Computed values

When the (10-10) TiNbC₂ surface [R-3m, rhombohedral] (t_film = 3.6 Å) is calculated with DFT-LDA, the density of electronic states g(E) within roughly 0.2 eV on either side of the Fermi level is 0.385 states/eV per atom.
We ran DFT (PBEsol) on ordered Nb₃Al₀.₅Ga₀.₅ [Pm-3, cubic] and found that its density of electronic states g(E) within roughly 0.4 eV on either side of the Fermi level is 1.255 states/eV per atom and its ΔE_mix vs. Pm-3n Nb₃Al and Pm-3n Nb₃Ga is -3.491 meV/atom.
When the (001) cubic ZrN surface (t_film = 4.6 Å) is calculated with RPBE, the vacuum work function is 1.74 eV. In experiments on ZrN (Fm-3m), the work function is 3.9 eV.
When a Zn-for-Ga substitution in ZB GaAs (1 of 16 replaced) is calculated with DFT (PBE), the a-axis length is 5.739 Å, the mean distance between the dopant and its 4 nearest neighbours is 2.463 Å and the change in average atomic volume is -0.300 %.
When the (110) Ru₂Pt₂NiAl₅ surface [P4mm, tetragonal] (t_film = 6.5 Å) is calculated with DFT (r2SCAN), the density of electronic states g(E) within roughly 0.2 eV on either side of the Fermi level is 0.421 states/eV per atom.
When the (010) InAl₂Sb₃ surface [Imm2, orthorhombic] (t_film = 20.2 Å) is calculated with DFT (PBE), the ionization potential is 4.69 eV.
When a B-for-C substitution (next to 2 Mo and 4 W) in ordered W₀.₅Mo₀.₅C [Pmm2, orthorhombic] (1 of 16 replaced) is calculated with DFT (PBEsol), the a-axis length is 2.825 Å, the lattice constant b is 2.903 Å, the unit-cell edge length c is 5.027 Å, the mean distance between the dopant and its 6 nearest neighbours is 2.210 Å and the change in average atomic volume is 0.571 %.
When the (11-20) InGa₂As₃ surface [P3m1, trigonal] (t_film = 8.3 Å) is calculated with vdW-DF-cx (remark: doubtful: it includes the strain energy of another functional's geometry), the surface energy per unit area is 0.65 J/m².
When the (101) Zr₂Si surface [I4/mcm, tetragonal] (t_film = 8.2 Å) is calculated with AM05 (remark: doubtful: it includes the strain energy of another functional's geometry), the surface energy per unit area is 2.28 J/m².
When an isolated sheet of Janus SnSSe [P3m1, trigonal] (thickness of 4 layers) is calculated with HSE06@PBE, the computed minimum direct band gap is 1.490 eV.
When a (100) film of LiBeAs (about 9 Å thick (on the ordered crystal's own axes), with Ag for the outermost Li) is calculated with DFT (PBE), the average nearest-neighbor distance is 2.363 Å, the vertical distance between the top and bottom atoms is 7.951 Å and the first-neighbor distance from a substitutional site to the film's host atoms is 2.557 Å.
We ran SevenNet-0 (machine-learned potential) on ordered LaPd₂As₁.₅P₀.₅ [Amm2, orthorhombic] and found that its enthalpy of formation is -0.95 eV per atom.
We ran DFT (PBEsol) on the (110) surface of BN [F-43m] (5.1 Å film) and found that its average nearest-neighbor distance is 1.483 Å, its z_max − z_min of the slab's atomic positions is 3.807 Å and its separation of the closest pair of atoms is 1.456 Å.
When an isolated sheet of NiBr₂ [R-3m, rhombohedral] (thickness of 2 layers) is calculated with PBE+D3(BJ), the net spin moment is 0.67 Bohr magnetons per atom.
When a neutral Al-on-Sn antisite in AlSnN₂H [P-6m2, hexagonal] (30-atom simulation cell) is calculated with hybrid DFT (HSE06) (remark: doubtful), the total spin moment m_s of the cell is 0.996 μB.
We ran DFT-LDA on the (11-20) Cd₂HgS₂Te surface [P3m1, trigonal] (t_film = 8.6 Å) and found that its computed minimum direct band gap is 1.060 eV.
We ran DFT (PBE) on Cl substituting for S (next to 1 Ta and 2 W) in a sheet of TaWS4 (4.17% Cl) and found that its density of electronic states g(E) within roughly 0.4 eV on either side of the Fermi level is 0.360 states/eV per atom.
We ran DFT-LDA on NaSn₂As₂ [R-3m, rhombohedral] and found that its density of electronic states g(E) within roughly 0.4 eV on either side of the Fermi level is 0.290 states/eV per atom.
When an Ag-for-Hg substitution (site 1 of 3) in Cd₃Hg₃Se₂Te₄ [P1, triclinic] (1 of 6 replaced) is calculated with DFT (r2SCAN), the substitutional energy is 0.55 eV.
We ran rev-vdW-DF2 on BiSb₃S₆ [Cm, monoclinic] and found that its hole effective mass m_h* harmonically averaged over directions is 1.296 m_e.
We ran PBE+D3(BJ) on ordered In₀.₅Ga₀.₅S₀.₂₅Se₀.₇₅ [P3m1, trigonal] and found that its bulk modulus B is 29 GPa.
We ran DFT-LDA on InGaN2 [P-4m2] (under -0.5% of biaxial strain in the (001) plane (on the ordered crystal's own axes)) and found that its computed widest DOS gap near the Fermi level E_F is 0.333 eV and its computed E_LUMO − E_HOMO is 0.333 eV. When In0.5Ga0.5N (alloy, wurtzite, P63mc) is measured, the band gap is 1.75 eV (film, 295 K, optical absorption).
We ran DFT (PBE) on the (100) TiMoSi₂ surface [Pmn2₁, orthorhombic] (t_film = 7.9 Å) and found that its vacuum work function is 4.31 eV.
When ordered Cd₀.₂Mg₀.₅Hg₀.₃S₀.₈Te₀.₁Se₀.₁ [Pm, monoclinic] is calculated with DFT (PBEsol), the computed VBM–CBM gap is 0.31 eV.
When Y2Ga3Al3N8 [Pm] is calculated with DFT (PBEsol) (remark: doubtful), the hole effective mass m_h* harmonically averaged over directions is 3.396 m_e.
We ran DFT (PBEsol) on the (100) Pb₃CdTe₄ surface [C2/m, monoclinic] (t_film = 14.6 Å) and found that its electron affinity is 3.39 eV.
We ran revPBE on the (110) ZrTi₂N₂O surface [I4mm, tetragonal] (t_film = 4.4 Å) and found that its density of electronic states g(E) within roughly 0.2 eV on either side of the Fermi level is 0.544 states/eV per atom.
We ran PET-OMat-S (machine-learned potential) on the (110) ordered Mg₀.₅Cd₀.₅ surface [Pmma, orthorhombic] (t_film = 8.2 Å) and found that its surface energy per unit area is 0.50 J/m².
We ran DFT (r2SCAN) on a Pb-for-Ga substitution in Hf₂GaSb₃ [P-4m2, tetragonal] (1 of 4 replaced) and found that its density of electronic states g(E) within roughly 0.4 eV on either side of the Fermi level is 0.348 states/eV per atom.
When the (110) surface of CsCl-type SiRu [Pm-3m] (8.2 Å film) is calculated with DFT (PBEsol), the vacuum work function is 5.00 eV.
We ran DFT (r2SCAN) on a neutral Mg vacancy in Na6MgO4 [P63mc] (44-atom cell) and found that its total spin moment m_s of the cell is 2 μB and its maximum local spin moment is 0.632 μB.
When a sheet of HfSeTe [P3m1] (1 layer) is calculated with PBE+D3(BJ), the average nearest-neighbor distance is 2.738 Å, the vertical distance between the top and bottom atoms is 3.362 Å and the a-axis length is 3.818 Å.